First-principles data

Crystal; Symmetry; Method; Cell volume per atom [Å^3/atom]; lab value
B1 potassium hydride; -; HSE; 23; volume = 23.15 Å³/atom (diffraction)
trigonal calcium iodide; P-3m1, trigonal; PBE+D3; 39; -
α-molybdenum(VI) oxide; -; BEEF-vdW; 14; volume = 12.69 Å³/atom (diffraction)
rocksalt chromium nitride; -; vdW-DF2; 9; volume = 8.92 Å³/atom (diffraction)